DFT results

MoWS4 [P-3m1, #164] | PBE+D3(BJ) | calculated E_gap: 0.8 eV; vs lab value: MoWS4 (alloy, P63/mmc): band gap = 1.4 eV (photoluminescence at ambient conditions)
lonsdaleite-type elemental tin | DFT-r2SCAN | cell volume per atom: 35 A^3/atom; vs lab value: Sn (I41/amd): volume = 27.05 Å³/atom (diffraction)
β-beryllium monoxide, ε_biax = +2% in the (001) plane, all other strains zero | DFT-r2SCAN | lowest zone-centre optic mode frequency (negative when imaginary): 200.0 1/cm | relative permittivity ε_r (electronic contribution, averaged over directions): 2.883; vs lab value: unstrained BeO (alpha, P63mc): electronic permittivity = 3 (300 K, approximate)
HgZnS2 [P3m1] | DFT-PBEsol | compression modulus: 66 GPa
chalcopyrite silver gallium ditelluride | PET-OMAD-S (machine-learned potential) | cell volume per atom: 30 A^3/atom; vs lab value: volume = 29.51 Å³/atom (diffraction)
TaNb2WC2 [P3m1, #156], ordered P3m1 structure with 30% unlike-atom pairs | DFT-PBE | volumetric mass density: 11.64 g/cm3 | average distance from each atom to its closest neighbor: 2.171 angstrom | a-axis length: 3.115 angstrom | lattice parameter c: 19.52 angstrom
PtPdF8 [C2, #5], -0.5% axial strain in the [100] direction | DFT-PBE (remark: doubtful) | directionally averaged hole effective mass (harmonic mean): 3.479 mₑ
Ta2WMo2 [C2/m], +0.5% biaxial strain in the (001) plane | DFT-PBEsol | density of states within about 0.2 eV of the Fermi energy: 0.495 states/eV per atom | strain energy: 0.841 meV/atom | average in-plane stress (tensile positive): 1.723 GPa
GaInN2 [R-3m, #166] | DFT (LDA) | E_form: -0.1 eV/atom
Nb5N6 [P63/mcm, #193] | DFT-r2SCAN | cell volume per atom: 11 A^3/atom; vs lab value: volume = 11.02 Å³/atom (diffraction)
Ge3Si3N8 [Cc], +2% biaxial strain in the (010) plane | PET-OMAD-S+D3(BJ) (machine-learned potential) | strain energy: 10.63 meV/atom | average in-plane stress (tensile positive): 7.373 GPa
CaPbNb2O6 [P4/mmm, #123] | DFT-PBEsol | density of states within about 0.2 eV of the Fermi energy: 0.344 states/eV per atom